Within DFT (PBEsol), Cr2Rh3Pt4 (#12) (remark: not the ground state) is found to have a volume of 13.8 A^3/atom.

L12 Co3Pd was studied in EAM (force field), where its volume equals 12.3 A^3/atom.

Ba2SrLu4O9 (#146) was studied in DFT (PBEsol), where its volume equals 15.6 A^3/atom.

Within EAM (force field), AuAgCu2 (Pmmm) is found to have a volume of 14.7 A^3/atom.

Within SevenNet-l3i5+D3(BJ) (machine-learned potential), Mg2Zn3Se4Te (#8) is found to have a volume of 25.1 A^3/atom.

Within PET-MAD-S 1.6 (machine-learned potential), Ba5P3 (P63/mcm) is found to have a volume of 35.2 A^3/atom.

Nb5Au (#10) was studied in DFT (r2SCAN), where its volume equals 17.7 A^3/atom.

Within hybrid DFT (HSE06), Cs2AuP (#63) is found to have a volume of 35.7 A^3/atom.

Within DFT (r2SCAN), Li4MgZnCd2As4 (I-42m) is found to have a volume of 19.5 A^3/atom.

Mg3CdCu6Ga2 (P3m1) was studied in SevenNet-l3i5 (machine-learned potential), where its volume equals 15.0 A^3/atom.

Hf3TiV2Ta4C10 (#6) was studied in DFT (r2SCAN), where its volume equals 11.0 A^3/atom.

In experiments on MnNi3 (Pm-3m), the volume is 11.60 Å³/atom (diffraction). Within PET-OMat-S (machine-learned potential), MnNi3 (#139) is found to have a volume of 11.3 A^3/atom.

Within MACE-MPA-0 (machine-learned potential), CrNi5Zn4 (#123) is found to have a volume of 11.9 A^3/atom.

Within rVV10, Ti2Pt2S6TeSe (#1) is found to have a volume of 20.9 A^3/atom.

ScNbFeSi2 (C2/m) was studied in DFT (PBEsol), where its volume equals 14.9 A^3/atom.

Mn4Rh4Co3IrSi4 (P-43m) was studied in DFT (r2SCAN), where its volume equals 12.5 A^3/atom.

InAl5P2As4 (#1) was studied in DFT (PBEsol), where its volume equals 22.8 A^3/atom.

PtAuAg2 (#25) was studied in EAM (force field), where its volume equals 16.2 A^3/atom.

Mg4AlGa3S10 (#8) was studied in rev-vdW-DF2, where its volume equals 20.1 A^3/atom.

Within DFT (r2SCAN), Hf4Co2Ni2Si5Ge3 (#8) is found to have a volume of 14.4 A^3/atom.

Within DFT (r2SCAN), Rb2PBr5 (#107) is found to have a volume of 35.8 A^3/atom.

Experimentally, CoSb (P63/mmc) has a volume of 17.03 Å³/atom (diffraction). NiAs-type CoSb (P63/mmc) was studied in r2SCAN+rVV10, where its volume equals 16.3 A^3/atom.

Experiment gives PbGeO3 (R-3) a volume of 17.08 Å³/atom (293 K, diffraction). Within hybrid DFT (HSE06), PbGeO3 (#221) is found to have a volume of 11.3 A^3/atom.

Within DFT (r2SCAN), Mg3Y3Rh2Zn (#189) is found to have a volume of 21.1 A^3/atom.